Calculated properties

PBEsol run on Y3AuNiCuAl3 (space group P-6) finished: density of states within about 0.2 eV of the Fermi level = 0.734 states/eV per atom
rev-vdW-DF2 run on Sr2Rh (space group Fm-3m) (remark: doubtful: the average over energy may be far from the value at the Fermi level itself, and can even change the other way) finished: density of states within about 0.2 eV of the Fermi level = 0.955 states/eV per atom
r2SCAN run on Co2HfSi2 (space group I4/mmm), +2% biaxial strain in the (110) plane, other dimensions held finished: theoretical band gap = 0.0 eV
r2SCAN run on AgCoP (space group F-43m) finished: net magnetic moment = 0.6 μB per atom
HSE06 run on VPd3 (space group P4/mmm) finished: volume = 14 Å³ per atom [measured: VPd3 (I4/mmm): volume 14.34 Å³/atom (diffraction)]
r2SCAN+D3(BJ) run on Zn2SeTe (space group P-4m2), +0.5% uniaxial strain along [001] finished: volume = 25 Å³ per atom
PBEsol+D3(BJ) run on LiBeP (space group P4/nmm), +1.5% uniaxial strain along [001] finished: volume = 12 Å³ per atom [measured: unstrained LiBeP (P4/nmm): volume 13.15 Å³/atom (diffraction)]
r2SCAN-L run on BaMgN12 (space group F222) (remark: doubtful: the cell and its end members may not have kept one structure) finished: energy of mixing from BaN6 and MgN6 in the Fddd structure = 37.59 meV/atom
r2SCAN run on ordered W0.5Mo0.5Si (space group P21/m) finished: density of states within about 0.2 eV of the Fermi level = 0.117 states/eV per atom
r2SCAN run on ordered Ga0.25Al0.75As (space group P-3m1) finished: lowest optical phonon at the zone centre (negative if imaginary) = 56.95 cm⁻¹
DD-r2SCANH run on YAgSn2S4 (space group P2/m) finished: theoretical band gap = 1.2 eV
PBEsol run on Ti3Cu4Ga2 (space group P-62m) finished: formation energy = -0.3 eV per atom